Computed values

| Compound | Space group | Case | Theory | Result | experiment |
|---|---|---|---|---|---|
| tetragonal TaRhCo<sub>2</sub> | P4/mmm, tetragonal | - | PET-OMat-S (machine-learned potential) | G<sub>VRH</sub> 134.6 GPa; Young's modulus E in the Hill approximation 340.2 GPa; elastic stiffness coefficient c<sub>11</sub> 367.8 GPa; elastic stiffness coefficient c<sub>12</sub> 196.8 GPa; elastic stiffness coefficient c<sub>13</sub> 172.5 GPa; elastic stiffness coefficient c<sub>33</sub> 344.6 GPa | - |
| Mg3CdTe4 | P-43m | - | PET-OMAD-S (machine-learned potential) | G<sub>VRH</sub> 10.10 GPa; Young's modulus E in the Hill approximation 27.89 GPa; highest Gamma-point phonon wavenumber of the calculated cell 261.4 cm^-1; enthalpy of mixing ΔH<sub>mix</sub> from the F-43m end members CdTe and MgTe 3.292 meV/atom; isotropic Poisson ratio (VRH) 0.380; aggregate compressional wave velocity V<sub>P</sub> 3.485 km s⁻¹ | - |
| Ba3CdO4 | Pm-3m | - | PBE+D3 | G<sub>VRH</sub> 38.51 GPa; Young's modulus E in the Hill approximation 98.01 GPa; highest Gamma-point phonon wavenumber of the calculated cell 269.0 cm^-1; isotropic Poisson ratio (VRH) 0.273; aggregate compressional wave velocity V<sub>P</sub> 4.529 km s⁻¹; v<sub>t</sub> (polycrystal) 2.532 km s⁻¹ | - |
| CdZnO2 | P-4m2 | - | PET-OMAD-S (machine-learned potential) | G<sub>VRH</sub> 26.30 GPa; Young's modulus E in the Hill approximation 73.59 GPa; elastic stiffness coefficient c<sub>11</sub> 168.3 GPa; elastic stiffness coefficient c<sub>12</sub> 78.91 GPa; elastic stiffness coefficient c<sub>13</sub> 113.7 GPa; elastic stiffness coefficient c<sub>33</sub> 147.9 GPa | - |
| L12 ScAl<sub>3</sub> | - | - | PET-OMAD-S (machine-learned potential) | G<sub>VRH</sub> 62.10 GPa; Young's modulus E in the Hill approximation 149.1 GPa; elastic stiffness coefficient c<sub>11</sub> 158.5 GPa; elastic stiffness coefficient c<sub>12</sub> 44.96 GPa; elastic stiffness coefficient c<sub>44</sub> 65.93 GPa; isotropic Poisson ratio (VRH) 0.200 | shear modulus = 68 GPa (L1_2, 298 K), Young's modulus = 166 GPa (295 K), Poisson's ratio = 0.201 |
| Ni3S2 | R32 | - | PET-OMAD-S (machine-learned potential) | G<sub>VRH</sub> 59.67 GPa; Young's modulus E in the Hill approximation 157.2 GPa; elastic stiffness coefficient c<sub>11</sub> 241.0 GPa; elastic stiffness coefficient c<sub>12</sub> 135.9 GPa; elastic stiffness coefficient c<sub>13</sub> 81.57 GPa; elastic stiffness coefficient c<sub>33</sub> 218.7 GPa | - |
| tetragonal TaP | I4<sub>1</sub>md, tetragonal | - | PET-OMAD-S (machine-learned potential) | G<sub>VRH</sub> 109.4 GPa; Young's modulus E in the Hill approximation 278.0 GPa; elastic stiffness coefficient c<sub>11</sub> 339.6 GPa; elastic stiffness coefficient c<sub>12</sub> 168.5 GPa; elastic stiffness coefficient c<sub>13</sub> 137.9 GPa; elastic stiffness coefficient c<sub>33</sub> 271.4 GPa | - |
| rhombohedral ScInN<sub>2</sub> | R-3m, rhombohedral | - | MACE-MPA-0 (machine-learned potential) | G<sub>VRH</sub> 93.91 GPa; Young's modulus E in the Hill approximation 235.2 GPa; elastic stiffness coefficient c<sub>11</sub> 338.1 GPa; elastic stiffness coefficient c<sub>12</sub> 111.2 GPa; elastic stiffness coefficient c<sub>13</sub> 72.21 GPa; elastic stiffness coefficient c<sub>33</sub> 257.4 GPa | - |
| C15 CaIr<sub>2</sub> | - | - | PET-OMAD-S (machine-learned potential) | G<sub>VRH</sub> 65.85 GPa; Young's modulus E in the Hill approximation 175.0 GPa; elastic stiffness coefficient c<sub>11</sub> 243.2 GPa; elastic stiffness coefficient c<sub>12</sub> 133.6 GPa; elastic stiffness coefficient c<sub>44</sub> 74.47 GPa; isotropic Poisson ratio (VRH) 0.329 | - |
| tetragonal SnGeO<sub>4</sub> | I4<sub>1</sub>/a, tetragonal | - | PET-OMAD-S (machine-learned potential) | G<sub>VRH</sub> 52.86 GPa; Young's modulus E in the Hill approximation 145.0 GPa; elastic stiffness coefficient c<sub>11</sub> 365.4 GPa; elastic stiffness coefficient c<sub>12</sub> 166.2 GPa; elastic stiffness coefficient c<sub>13</sub> 122.3 GPa; elastic stiffness coefficient c<sub>33</sub> 216.9 GPa | - |
| AlH3 | R-3c | - | PBEsol | G<sub>VRH</sub> 47.30 GPa; Young's modulus E in the Hill approximation 99.86 GPa; elastic stiffness coefficient c<sub>11</sub> 86.75 GPa; elastic stiffness coefficient c<sub>12</sub> -9.58 GPa; elastic stiffness coefficient c<sub>13</sub> 19.23 GPa | - |
| hexagonal HfB<sub>2</sub> | - | - | PET-OMAD-S (machine-learned potential) | G<sub>VRH</sub> 207.8 GPa; Young's modulus E in the Hill approximation 477.1 GPa; elastic stiffness coefficient c<sub>11</sub> 538.1 GPa; elastic stiffness coefficient c<sub>12</sub> 47.71 GPa; elastic stiffness coefficient c<sub>13</sub> 127.1 GPa; elastic stiffness coefficient c<sub>33</sub> 364.3 GPa | shear modulus = 223 GPa (ceramic), Young's modulus = 500 GPa (AlB2 type) |
| beta-PbF<sub>2</sub> | - | - | PBE | G<sub>VRH</sub> 22.80 GPa; Young's modulus E in the Hill approximation 61.44 GPa; elastic stiffness coefficient c<sub>11</sub> 103.1 GPa; elastic stiffness coefficient c<sub>12</sub> 49.06 GPa; elastic stiffness coefficient c<sub>44</sub> 20.36 GPa | shear modulus = 22.7 GPa (β), Young's modulus = 60.6 GPa (β), C11 = 91 GPa (cubic), C12 = 47.2 GPa (cubic, single crystal, 300 K), C44 = 24.52 GPa (cubic, single crystal) |
| half-Heusler ScPdSb | - | - | PET-OMAD-S (machine-learned potential) | G<sub>VRH</sub> 44.09 GPa; Young's modulus E in the Hill approximation 115.5 GPa; elastic stiffness coefficient c<sub>11</sub> 145.9 GPa; elastic stiffness coefficient c<sub>12</sub> 78.76 GPa; elastic stiffness coefficient c<sub>44</sub> 52.91 GPa; highest Gamma-point phonon wavenumber of the calculated cell 227.4 cm^-1 | - |
| rhombohedral LiBiSe<sub>2</sub> | R-3m, rhombohedral | - | PET-OMAD-S (machine-learned potential) | G<sub>VRH</sub> 22.10 GPa; Young's modulus E in the Hill approximation 55.60 GPa; elastic stiffness coefficient c<sub>11</sub> 74.91 GPa; elastic stiffness coefficient c<sub>12</sub> 24.80 GPa; elastic stiffness coefficient c<sub>13</sub> 23.70 GPa; elastic stiffness coefficient c<sub>33</sub> 54.35 GPa | - |
| Cs2AgBiBr6 | Fm-3m | - | WC | G<sub>VRH</sub> 10.00 GPa; Young's modulus E in the Hill approximation 26.74 GPa; elastic stiffness coefficient c<sub>11</sub> 51.05 GPa; elastic stiffness coefficient c<sub>12</sub> 15.52 GPa; elastic stiffness coefficient c<sub>44</sub> 6.67 GPa | Young's modulus = 22.6 GPa, C11 = 40.2 GPa (single crystal, 293 K, Brillouin light scattering), C12 = 19.4 GPa (single crystal, 293 K, Brillouin light scattering), C44 = 8.56 GPa (single crystal, inelastic X-ray scattering) |
| ordered Rb0.25K0.75I | Pm-3m, no. 221 | - | PBEsol | G<sub>VRH</sub> 5.85 GPa; Young's modulus E in the Hill approximation 15.06 GPa; highest Gamma-point phonon wavenumber of the calculated cell 97.19 cm^-1; enthalpy of mixing ΔH<sub>mix</sub> from the Fm-3m end members KI and RbI 4.555 meV/atom; isotropic Poisson ratio (VRH) 0.288; aggregate compressional wave velocity V<sub>P</sub> 2.440 km s⁻¹ | - |
| half-Heusler MgAgSb | - | at 3 GPa | PET-OMAD-S (machine-learned potential) | G<sub>VRH</sub> 17.95 GPa; Young's modulus E in the Hill approximation 49.94 GPa; elastic stiffness coefficient c<sub>11</sub> 87.00 GPa; elastic stiffness coefficient c<sub>12</sub> 70.91 GPa; elastic stiffness coefficient c<sub>44</sub> 30.46 GPa; isotropic Poisson ratio (VRH) 0.391 | MgAgSb (I-4c2): Young's modulus = 55 GPa (polycrystal, nanostructure, indentation) |
| BaPt2 | Fd-3m | - | PET-OMAD-S (machine-learned potential) | G<sub>VRH</sub> 44.16 GPa; Young's modulus E in the Hill approximation 117.3 GPa; elastic stiffness coefficient c<sub>11</sub> 162.0 GPa; elastic stiffness coefficient c<sub>12</sub> 89.44 GPa; elastic stiffness coefficient c<sub>44</sub> 50.35 GPa; isotropic Poisson ratio (VRH) 0.328 | - |
| orthorhombic VWC | Pmn2<sub>1</sub>, orthorhombic | - | PET-OMAD-S (machine-learned potential) | G<sub>VRH</sub> 140.7 GPa; Young's modulus E in the Hill approximation 361.0 GPa; isotropic Poisson ratio (VRH) 0.283; aggregate compressional wave velocity V<sub>P</sub> 6.244 km s⁻¹; v<sub>t</sub> (polycrystal) 3.436 km s⁻¹; elastic-constant Debye temperature T<sub>D</sub> 505.7 K | - |
| rock-salt ScSe | - | - | PET-OMAD-S (machine-learned potential) | G<sub>VRH</sub> 41.83 GPa; Young's modulus E in the Hill approximation 109.5 GPa; elastic stiffness coefficient c<sub>11</sub> 229.2 GPa; elastic stiffness coefficient c<sub>12</sub> 28.78 GPa; elastic stiffness coefficient c<sub>44</sub> 21.14 GPa; isotropic Poisson ratio (VRH) 0.309 | - |
| rock-salt NaBr | Fm-3m | - | PBEsol | G<sub>VRH</sub> 12.31 GPa; Young's modulus E in the Hill approximation 31.14 GPa; elastic stiffness coefficient c<sub>11</sub> 47.28 GPa; elastic stiffness coefficient c<sub>12</sub> 9.41 GPa; elastic stiffness coefficient c<sub>44</sub> 9.17 GPa | shear modulus = 11 GPa (cubic, polycrystal, 293 K), Young's modulus = 30 GPa (polycrystal, 298 K), C11 = 39.7 GPa (cubic, single crystal, 300 K), C12 = 10.01 GPa (cubic, single crystal, 300 K), C44 = 9.7 GPa (rock-salt, single crystal, 293 K) |
| rock-salt BaS | Fm-3m | - | PBE | G<sub>VRH</sub> 24.44 GPa; Young's modulus E in the Hill approximation 61.38 GPa; elastic stiffness coefficient c<sub>11</sub> 90.32 GPa; elastic stiffness coefficient c<sub>12</sub> 17.72 GPa; elastic stiffness coefficient c<sub>44</sub> 18.66 GPa | - |
| tetragonal Sc<sub>2</sub>InN<sub>3</sub> | I4/mmm, tetragonal | +1.2% uniaxial strain along [001] | PBEsol | G<sub>VRH</sub> 130.1 GPa; Young's modulus E in the Hill approximation 318.8 GPa; elastic stiffness coefficient c<sub>11</sub> 408.5 GPa; elastic stiffness coefficient c<sub>12</sub> 86.68 GPa; elastic stiffness coefficient c<sub>13</sub> 116.0 GPa | - |